DFT results

GGA-PBEsol predicts that Ba₂TiMnSe₆ [P3̄m1, #164] (+2.25% biaxial strain in the (0001) plane, other dimensions held) (remark: not the ground state) has a magnetic moment of 0.3 μB/atom.
r2SCAN meta-GGA predicts that half-Heusler NbIrGe has a formation energy of -0.7 eV/atom.
GGA-PBEsol gives Ga₂AlBP₄ [R3m, #160] (-2.25% biaxial strain in the (11-20) plane, other dimensions held) (remark: doubtful) a static dielectric constant ε0 of 11.
GGA-PBEsol predicts that Hg₃In₃AsP₂Se₃ [Cm, #8] has an incompressibility of 57 GPa.
r²SCAN+SOC predicts that NaIr2 [Fd-3m] (on the lattice of NaPt2) has a near-Fermi-level density of states (DOS, window half-width ≈ 0.2 eV) of 1.064 states/eV per atom.
r2SCAN meta-GGA predicts that AlBN₂ [P4̄m2, #115] has a lattice parameter a of 2.801 Å, a length of lattice vector c of 4.112 Å, a crystal density of 3.386 g/cm³, an average nearest-neighbor distance of 1.695 Å, a shortest B–neighbor distance in the first coordination shell of 1.649 Å and a first-shell B bond distance (max.) of 1.649 Å.
r2SCAN meta-GGA predicts that MnCo₂Al [Fm3̄m, #225] (+1.6% biaxial strain in the (001) plane) has a near-Fermi-level density of states (DOS, window half-width ≈ 0.2 eV) of 0.623 states/eV per atom, a ⟨vF⟩ of 1.851 10⁵ m/s, a spin polarization near the Fermi level of 20.62 %, a maximum spin magnetic moment on a single atom of 2.954 μ_B, an energy relative to the unstrained structure of 4.955 meV atom⁻¹ and a mean in-plane stress σ∥ (positive = tensile) of 4.373 GPa.
r2SCAN meta-GGA gives LiAg3I4 [I-42m] a lattice parameter a of 6.535 Å, a length of lattice vector c of 13.05 Å, a crystal density of 4.993 g/cm³, an average nearest-neighbor distance of 2.800 Å, a shortest I–neighbor distance in the first coordination shell of 2.770 Å and a first-shell I bond distance (max.) of 2.851 Å.
PET-OMAD-S (machine-learned potential) gives GaPS₂TeSe [P1, #1] a lowest optical phonon frequency at Γ (imaginary shown as negative) of 60.72 cm-1.
HSE06 hybrid DFT predicts that SnCd₂Zn₃Te₆ [P3m1, #156] has a cell volume per atom of 34 Å^3/atom.
HSE12s gives ordered Sn₀.₅Ge₁.₅C [Cm, #8] (at 8 GPa) a computed bandgap energy of 0.0 eV.
mBEEF predicts that rutile tin dioxide has a cell volume per atom of 12 Å^3/atom. Experiment gives SnO2 (P42/mnm) a volume of 11.91 Å³/atom (diffraction).
SevenNet-0 (machine-learned potential) predicts that Pb₄S₂SeTe [P4mm, #99] has a lowest optical phonon frequency at Γ (imaginary shown as negative) of -38.60 cm-1.
GGA-PBEsol predicts that VAg₃ [Pm3̄m, #221] (on the lattice of VPd3) has a magnetic moment of 0.8 μB/atom.
HSE12s predicts that Ag5Al [P-62m] has a near-Fermi-level density of states (DOS, window half-width ≈ 0.2 eV) of 0.229 states/eV per atom.
rVV10 gives ordered Ga₀.₈₇₅Al₀.₁₂₅Se [P3m1, #156] a cell volume per atom of 26 Å^3/atom.